Simulation summary

Within revPBE+D3, KTP-type RbTiO(PO4) is found to have a cell parameter a of 13.047 Å, a cell length b of 6.565 Å and a length of lattice vector c of 10.566 Å. As measured, it has a = 12.963, b = 6.503, c = 10.562 Å (293 K, diffraction, on the paper's own axes).